r2SCAN run on HfCoSi [Pnma, no. 62] finished: calculated band gap = 0.00 eV
PBE0 run on Rb3SiF7 [P4/mbm] finished: calculated band gap = 8.64 eV
HSE06 run on SbSiTe3 [R-3] finished: calculated band gap = 0.92 eV; vs lab value: band gap 0.6 eV (powder, optical absorption edge)
HSE06 run on K2HfS3 [P63/mcm] finished: calculated band gap = 2.02 eV
HSE06 run on SrTcN3 [C2/c, no. 15] finished: calculated band gap = 2.58 eV
HSE06 run on Rb2O2 [Immm] finished: calculated band gap = 3.39 eV
PBE0 run on K2ThF6 [P-31m] finished: calculated band gap = 9.31 eV
HSE06 run on KNa2Au3As2 [R-3m, no. 166] finished: calculated band gap = 0.58 eV
DD-RSH-CAM with spin-orbit coupling run on Hg2Cd3S4Cl2 [Cm, no. 8] finished: calculated band gap = 2.42 eV
r2SCAN+U run on NiSeO4 [Cmcm, no. 63] finished: calculated band gap = 3.24 eV
HSE06 run on Ra2Sr(O2)3 [Immm] finished: calculated band gap = 4.07 eV
HSE06 run on FeRuO4 [P2_1/c, no. 14] finished: calculated band gap = 1.75 eV
HSE06 run on matlockite-type BaIF [P4/nmm, no. 129] finished: calculated band gap = 4.99 eV
HSE06 run on LiCd2AlS4 [I-42m, no. 121] finished: calculated band gap = 3.40 eV
PBE run on MgBe2Cl6 [Fdd2, no. 43] finished: calculated band gap = 5.41 eV
HSE06 run on CaSn2P2 [P6_3/mmc, no. 194] finished: calculated band gap = 0.65 eV